Experimentally, unstrained K2SeBr6 (Fm-3m) has a volume of 30.91 Å³/atom (diffraction). Calculations on K₂SeBr₆ (space group Fm-3m) (uniaxially strained by +2% along [110]) with DFT-LDA yield a mean atomic volume of 28.8 A^3/atom.
Calculations on BAlAsSb (space group P3m1) (under 4 GPa pressure) with PET-OMAD-S (machine-learned potential) yield a mean atomic volume of 19.4 A^3/atom.
Calculations on Ga3AlP2Bi2 (space group Amm2) with revPBE yield a mean atomic volume of 27.2 A^3/atom.
Calculations on VTiNbO6 (space group Cm) (-1.5% biaxial strain in the (001) plane) with DFT (PBE) yield a mean atomic volume of 11.6 A^3/atom.
With PET-OMAD-S (machine-learned potential), we obtain for HfTi₂TaN₄ (space group P3m1) a mean atomic volume of 10.1 A^3/atom.
With MACE-MPA-0 (machine-learned potential), we obtain for Cs₄MgAs₂Cl₁₂ (space group R-3m) ((10-10) in-plane biaxial strain of +1%) a mean atomic volume of 32.4 A^3/atom.
Calculations on MoCr3O8 (space group Pm) with DFT (PBE) yield a mean atomic volume of 11.2 A^3/atom.
With SevenNet-0 (machine-learned potential), we obtain for Cd₅SSe₂Te₂ (space group R3m) (uniaxially strained by -1% along [0001]) a mean atomic volume of 31.5 A^3/atom.
Calculations on Mn₂PCl (space group P4mm) with rev-vdW-DF2 yield a mean atomic volume of 19.1 A^3/atom.
Calculations on TaInS₂ (space group P6₃/mmc) with PET-OMat-S (machine-learned potential) yield a mean atomic volume of 21.4 A^3/atom.
With DFT (PBEsol), we obtain for Ba3IrMn2O9 (space group R3m) (-3% biaxial strain in the (0001) plane) a mean atomic volume of 12.4 A^3/atom.
In experiments on AgIn2 (I4/mcm) at ambient pressure, the volume is 22.17 Å³/atom (diffraction). With DFT-LDA, we obtain for AgIn2 (space group I4/mmm) (at 1 GPa) a mean atomic volume of 20.7 A^3/atom.
Calculations on Nb₃CN₂ (space group P-3m1) ((0001) in-plane biaxial strain of -1.2%) with DFT (PBEsol) yield a mean atomic volume of 10.6 A^3/atom.
Calculations on Ga₃B₃N₅Sb (space group P3m1) with rev-vdW-DF2 yield a mean atomic volume of 10.7 A^3/atom.
Calculations on Ru2NiAl (space group Fm-3m) (at 8 GPa) with SevenNet-l3i5 (machine-learned potential) yield a mean atomic volume of 12.6 A^3/atom.
Calculations on Nb₃TiO₈ (space group P-43m) with DFT (PBEsol) yield a mean atomic volume of 10.2 A^3/atom.
Calculations on CuBiOTe (space group P4/nmm) ((001) in-plane biaxial strain of -1%) with PET-OMat-S (machine-learned potential) yield a mean atomic volume of 19.7 A^3/atom.
With MACE-MPA-0 (machine-learned potential), we obtain for La₃CeO₄ (space group Amm2) (under 15 GPa pressure) a mean atomic volume of 18.8 A^3/atom.
With DFT (PBEsol), we obtain for rock-salt MgSe a mean atomic volume of 20.2 A^3/atom.
Calculations on Sn₂Pt₂S₇Se (space group Cm) with PET-OMat-S (machine-learned potential) yield a mean atomic volume of 23.3 A^3/atom.
Calculations on GaAl₆N₇ (space group R3m) with PET-OMAD-S+D3(BJ) (machine-learned potential) yield a mean atomic volume of 10.4 A^3/atom.
With MACE-MPA-0 (machine-learned potential), we obtain for Sr2SnPbO6 (space group P4/mmm) a mean atomic volume of 14.9 A^3/atom.
Calculations on InBN2 (space group R3m) with optB88-vdW yield a mean atomic volume of 10.7 A^3/atom.
Calculations on Mg₃Ag₂Se₄ (space group P-43m) with PBE+D3(BJ) yield a mean atomic volume of 25.6 A^3/atom.